{"compound": "zinc-blende AlN", "measured": "AlN (F-43m): smallest direct gap = 5.93 eV (film, spectroscopic ellipsometry)", "method": "r²SCANh", "theoretical direct band gap [eV]": 5.64}
{"compound": "stibnite Sb2S3", "space_group": "Pnma", "measured": "bulk modulus = 26.9 GPa (pressure-volume equation of state)", "method": "r²SCAN0, Reuss's bound, as under hydrostatic pressure", "bulk modulus B [GPa]": 16}
{"compound": "KLuW2O8", "space_group": "C2/c", "method": "revPBE", "remark": "the highest polar mode's", "frequency of the q = 0 transverse optical mode [cm^-1]": 885}
{"compound": "matlockite-type PbBrF", "measured": "volume = 22.10 Å³/atom (diffraction)", "method": "BLYP", "remark": "it relaxed far from the starting structure", "atomic volume [A^3/atom]": 40.8}
{"compound": "zircon-type GdVO4", "method": "r²SCAN0", "remark": "in its own antiferromagnetic order", "total magnetic moment per atom [μB per atom]": 0.00}
{"compound": "gurimite (Ba3V2O8)", "method": "vdW-DF3-opt2", "formation energy [eV/atom]": -3.10}
{"compound": "TlCl", "space_group": "Pm-3m", "measured": "bulk modulus = 23.6 GPa", "method": "optB86b-vdW", "bulk modulus B [GPa]": 28}
{"compound": "wurtzite CuH", "method": "optB88-vdW", "effective isotropic shear modulus μ [GPa]": 31.8, "isotropic modulus of elasticity E [GPa]": 86.9, "ν (polycrystalline)": 0.364, "elastic stiffness constant C11 [GPa]": 150, "elastic stiffness constant C12 [GPa]": 86.4, "elastic stiffness constant C13 [GPa]": 84.4}